{"compound": "ZnThN2", "space_group": "Pmmn", "method": "PET-OMat-S+D3(BJ) (machine-learned potential)", "Debye temperature from elastic wave velocities [K]": 301.9}
{"compound": "Ag5Cu", "space_group": "Pmmm, #47", "method": "PET-MAD-S 1.6 (machine-learned potential)", "remark": "without LO-TO splitting", "maximum zone-center phonon frequency (no LO-TO splitting) [cm-1]": 166}
{"compound": "CsCo2P2", "space_group": "I4/mmm, #139", "system": "-0.8% [001] uniaxial strain", "method": "PBEsol+DMFT", "largest long-lived d-shell local moment in the paramagnetic state [μB]": 0.117, "largest instantaneous d-electron local moment [μB]": 1.396, "m*/m_band": 1.247}
{"compound": "NaYAs2O7", "space_group": "C2, #5", "method": "r²SCAN", "ε_∞ (isotropic average)": 2.896, "mean long-wavelength refractive index": 1.702}
{"compound": "LiLaNCl", "space_group": "R3m, #160", "method": "GGA-PBEsol", "lowest optical phonon frequency at Γ (imaginary shown as negative) [cm-1]": 76.45, "ε_∞ (isotropic average)": 5.436, "directionally averaged lattice thermal conductivity κ_L at 300 K [W m⁻¹ K⁻¹]": 3.339, "κ_L (⊥ c, 300 K) [W m⁻¹ K⁻¹]": 4.166, "c-axis component of the lattice thermal conductivity tensor at 300 K [W m⁻¹ K⁻¹]": 1.686, "average κ_L at 300 K (isotopically pure) [W m⁻¹ K⁻¹]": 3.359}
{"compound": "LiAgAl2", "space_group": "P4/mmm, #123", "method": "HSEsol", "density of states within about 0.2 eV of the Fermi energy [states/eV per atom]": 0.270, "avg. Fermi velocity v_F [10⁵ m/s]": 8.053}
{"compound": "ZnGa2GeN4", "space_group": "I-42m, #121", "method": "GGA-PBEsol", "lowest optical phonon frequency at Γ (imaginary shown as negative) [cm-1]": 176.1, "directionally averaged lattice thermal conductivity κ_L at 300 K [W m⁻¹ K⁻¹]": 83.72, "κ_L (⊥ c, 300 K) [W m⁻¹ K⁻¹]": 81.91, "c-axis component of the lattice thermal conductivity tensor at 300 K [W m⁻¹ K⁻¹]": 87.34, "average κ_L at 300 K (isotopically pure) [W m⁻¹ K⁻¹]": 93.24}
{"compound": "WZ indium monophosphide", "system": "under biaxial strain of -2.4% in the (11-20) plane", "method": "GGA-PBEsol", "mean atomic volume [Å^3/atom]": 24.6, "measured": "unstrained InP (F-43m): volume 25.27 Å³/atom (diffraction)"}
{"compound": "CuBiTiS4", "space_group": "Imma", "method": "PBEsol+DMFT", "calculated energy band gap [eV]": 0.00}
{"compound": "BaSi2", "space_group": "P4332", "system": "+1.2% biaxial strain in the (001) plane", "method": "GGA-PBEsol", "mean atomic volume [Å^3/atom]": 25.0, "measured": "unstrained BaSi2 (P-3m1): volume 25.20 Å³/atom (diffraction)"}
{"compound": "TiV2Co6Sn3", "space_group": "Immm", "system": "at 16 GPa", "method": "r²SCAN", "maximum distance from Sn to its first-shell neighbors [Å]": 2.551, "dilatation ΔV/V [%]": -7.077}
{"compound": "NbBrCl", "space_group": "P3m1, #156", "method": "rVV10", "remark": "doubtful: the cells may be in different spin or electronic states, so their differences needn't come from the stated change", "formation energy per atom [eV per atom]": -1.03}